Computed values

When Cs1 F4 Sc1 in I-4m2 is calculated with SevenNet-l3i5 (machine-learned potential), the E_f is -3.5 eV per atom.

When a two-dimensional crystal of Bi1 Sb1 Te3 is calculated with PBE, the electron affinity χ is 4.3 eV.

When CoTi2 (Fd-3m) is measured, the volume is 12.70 Å³/atom (diffraction). When CoTi2 in Fm-3m is calculated with WC, the atomic volume is 16 Å3/atom.

When antifluorite Rb2Se in Fm-3m (under biaxial strain of +2.4% in the (110) plane) is calculated with PBE, the lowest q = 0 optical phonon frequency ν_opt (minus sign if imaginary) is 70.00 cm-1, the mean electronic dielectric constant ε_∞ is 3.333 and the n_∞ (orientational average) is 1.826.

When B1 In1 P2 in P-4m2 (under biaxial strain of +3% in the (001) plane) is calculated with LAK, the strain energy per atom is 16.42 meV/atom and the mean in-plane stress σ_∥ (positive = tensile) is 4.715 GPa.

When cubic TaC is calculated with PBE (remark: without LO-TO splitting), the highest-frequency Γ mode without LO–TO splitting is 546 cm-1.

We ran PBE+rVV10L on Ag1 Al6 Hf4 Zn1 in C2/m and found that its mean density of states in a window of roughly ±0.4 eV centred on E_F is 0.559 states/eV per atom.

We ran r2SCAN on HfSn3O8 in I-42m (at 5 GPa) and found that its hole conductivity effective mass (directional harmonic mean) is 1.542 mₑ.

When V2O5 (Pmmn) at ambient pressure is measured, the static permittivity is 13.84. We ran PBE+D3(BJ) on shcherbinaite (V2O5) (under 2 GPa pressure) and found that its static k value is 20.

When TiTaRu2 in P4/mmm is calculated with PET-OMat-S (machine-learned potential), the arithmetic mean of the Voigt and Reuss shear moduli is 73.66 GPa, the E_Hill is 199.3 GPa, the elastic stiffness c11 is 327.1 GPa, the elastic stiffness c12 is 153.8 GPa, the elastic stiffness c13 is 194.4 GPa and the elastic stiffness c33 is 288.6 GPa.

When Cu1 O1 S1 Sr1 in Pm is calculated with LDA, the cell parameter a is 6.377 Å, the unit cell dimension b is 3.370 Å, the unit-cell parameter c is 6.407 Å, the theoretical density is 4.952 g/cm^3, the average nearest-neighbor distance is 2.104 Å and the ∠(a, c) of the conventional cell is 104.0 deg.

When Al2 C4 Mo3 Ti3 in P3m1 (under biaxial strain of +2% in the (10-10) plane) is calculated with PET-OMat-S (machine-learned potential), the atomic volume is 13 Å3/atom.

We ran PBE on Co4GeSi3 in R3 (+3% biaxial strain in the (0001) plane) and found that its computed E_g is 0.0 eV.

In the lab, unstrained Si3 Sr5 (I4/mcm) shows a volume of 32.17 Å³/atom (298 K, diffraction). We ran PET-OMat-S (machine-learned potential) on Si3 Sr5 in I4/mcm (under biaxial strain of +1.5% in the (001) plane) and found that its atomic volume is 33 Å3/atom.

Experiment gives ScN (rock-salt, Fm-3m) a smallest direct gap of 2.1 eV. When zinc-blende ScN in F-43m is calculated with PBEsol, the computed direct band gap is 2.349 eV.

As measured, RbF (Fm-3m) has a volume of 22.43 Å³/atom (diffraction). We ran LDA on rock-salt RbF and found that its atomic volume is 20 Å3/atom.

When ordered FeSe0.5Te0.5 in C222 is calculated with r2SCAN, the mean density of states in a window of roughly ±0.4 eV centred on E_F is 0.669 states/eV per atom and the largest local magnetic moment (spin contribution) is 2.952 μ_B.

When Al2 Hf1 O6 Sr1 in P4/mmm is calculated with WC, the computed direct band gap is 2.775 eV.

When ordered Cd0.5Zn0.5Te in Pmm2 is calculated with PBEsol, the hole conductivity effective mass (directional harmonic mean) is 0.151 mₑ.

We ran PBEsol+D3 on Mg1 O1 (+3% [111] uniaxial strain, lateral dimensions fixed) and found that its hole conductivity effective mass (directional harmonic mean) is 0.841 mₑ.

We ran SevenNet-0 (machine-learned potential) on As1 Ga1 In2 Sb2 in P3m1 and found that its lowest q = 0 optical phonon frequency ν_opt (minus sign if imaginary) is 36.95 cm-1.

When Hf1 Nb1 O6 Pb2 in P4/mmm (under biaxial strain of +1.5% in the (001) plane) is calculated with r2SCAN+rVV10, the computed E_g is 0.0 eV.

We ran WC on a two-dimensional crystal of Te4 V1 W1 and found that its mean density of states in a window of roughly ±0.2 eV centred on E_F is 0.468 states/eV per atom, its spin polarization around the Fermi energy is -27.45 % and its largest local magnetic moment (spin contribution) is 0.855 μ_B.

We ran vdW-DF-cx on a two-dimensional crystal of F1 I1 Pb1 (strained -0.75% along both in-plane axes) and found that its E_vac − E_VBM is 6.5 eV.